Simulation summary

## CrB-type BV [No. 63], (100)-oriented single crystal, current direction [001], completely diffuse boundary scattering at the surfaces
r2SCAN + a Boltzmann size-effect model results
remark: not checked against measurements; its bulk resistivity comes from a calculation that missed its lab check
295 K resistivity of a square nanowire, 5 nm × 5 nm cross-section: 31.3 uOhm cm
295 K resistivity of a square nanowire, 10 nm × 10 nm cross-section: 20.2 uOhm cm
295 K resistivity of a square nanowire, 20 nm × 20 nm cross-section: 14.4 uOhm cm

## isolated neutral F–Lu atom pair, b = 0 trajectory on the lowest electronic state found, as a function of relative translational energy
scalar-relativistic PBE0 results
remark: not checked against measurements
closest-approach distance at 1 eV: 1.397 angstrom
closest-approach distance at 3 eV: 1.359 angstrom
closest-approach distance at 10 eV: 1.262 angstrom
closest-approach distance at 30 eV: 1.104 angstrom
closest-approach distance at 100 eV: 0.883 angstrom
closest-approach distance at 300 eV: 0.687 angstrom

## decomposition of surface-bound Al(N(CH3)2)(Me-amd) to adsorbed Al(N(CH3)2) and adsorbed N,N'-dimethylacetamidinate on the Al/Rh-terminated (110) face of RhAl, Me-amd: N,N'-dimethylacetamidinate
RPBE//rev-vdW-DF2 results
remark: this method puts whole depositions too far uphill
energy of reaction with all species adsorbed separately: 0.52 eV

## Al(CH3)2Cl on the Al/Co-terminated (110) surface of CoAl
r2SCAN+rVV10//rev-vdW-DF2 results
remark: the same calculation in rev-vdW-DF2 missed its lab check on binding energies; some starts fell apart, so it may be short-lived; the slab's lower magnetic state isn't used
Gibbs free energy change on adsorption (harmonic) at 200 °C and 10 Pa: -0.40 eV
Gibbs free energy change on adsorption (harmonic) at 300 °C and 10 Pa: -0.14 eV
Gibbs free energy change on adsorption (harmonic) at 400 °C and 10 Pa: 0.12 eV

## sellaite (F2Mg), Sn_Mg
HSE results
Sn–F nearest-neighbour bond length for charge -1: 2.27 angstrom
Sn dopant offset from the lattice site at q = -1: 0.05 angstrom

## amorphous InGaZnO_x (In/Ga/Zn molar ratio 2/1/1), In atom (bonded to 5 O; 3.46 Å from the defect) at interstitial H (charge -1; as H on metal; nearest metals Ga at 1.5 Å, In at 2.3 Å, In at 2.9 Å, In at 3.1 Å and In at 3.3 Å)
LAK on r2SCAN geometries results
remark: such values missed their lab check, which had only other elements; a learned potential made the glass; usually not the lowest form at this charge; includes a lasting rearrangement of the glass
¹¹⁵In quadrupolar coupling constant C_Q: -306 MHz

## BaIr2P2 [I4/mmm]
r²SCAN results
unit-cell edge length a: 3.958 angstrom
lattice parameter c: 12.762 angstrom
measured: a = 3.946, c = 12.572 Å (diffraction)

## clean NiSi(010) surface (indexed in Pnma with b as the shortest axis), surface Ni atom (bonded to 4 Si, and to F of the adsorbate; 0.2 Å above the adsorbate-free surface's top heavy atom) beside reacted MoF6 (split into F4Mo (on Ni and Si) and 2 × F (on Si)), areal coverage of 0.89 per square nanometer
r2SCAN ΔSCF on r2SCAN+rVV10 geometries results
remark: its lab check passed, but had no case like this; the thin slab distorts; the surface is metastable, as it has a lower form; its calibration, in a metal, may not carry over; other products may be lower
Ni 2p3/2 core-level binding energy relative to EF (calibrated against one experimental peak): 853.11 eV

## gas-phase silylation Cu(acac)2 + SiH4 → Cu(SiH3)(acac) + Hacac, Hacac: acetylacetone (enol), acac: acetylacetonate
ωB97X-D3(BJ) results
Cu-Si bond length in the first product (bond formed by the reaction): 2.30 angstrom
first-product Mayer bond order for the newly created Cu–Si bond: 0.93
q_Hirshfeld(Cu) in product 1: 0.48 e
d(H–O) of the new bond in the second product: 1.01 angstrom
Mayer's bond order for the new hydrogen-oxygen bond in the second-listed product: 0.86

## Rh(cyclo[C(CH2)CHCHCHCH])(chd) adsorbed on Rh(111), chd: 1,3-cyclohexadiene
rev-vdW-DF2 results
q_ads (Bader): -0.09 e
ΔΦ (after minus before adsorption) at one adsorbate per 1.57 nm²: -1.20 eV
highest-frequency harmonic mode of the adsorbate: 3086 cm-1

## substrate-free alpha-Al2O3 film (R-3c corundum) with (01-12) orientation and 5 layers of cations, indices in the a, b, c = 4.8, 4.8, 13.0 Å setting, adsorbate-free
PBEsol on r2SCAN+rVV10 geometries results
remark: not checked against measurements
surface energy γ (mean of both faces): 2.23 J/m2
energy relative to the bulk α (corundum, R-3c) phase: 678.1 meV per cation
unsigned vacuum potential jump ΔV_vac between opposite faces: 1.77 eV

## isolated neutral Ar–Ca atom pair, b = 0 trajectory on the lowest electronic state found, as a function of relative translational energy
scalar-relativistic r2SCAN results
remark: not checked against measurements
closest-approach distance at 1 eV: 2.332 angstrom
closest-approach distance at 3 eV: 2.001 angstrom
closest-approach distance at 10 eV: 1.662 angstrom
closest-approach distance at 30 eV: 1.338 angstrom
closest-approach distance at 100 eV: 0.979 angstrom
closest-approach distance at 300 eV: 0.724 angstrom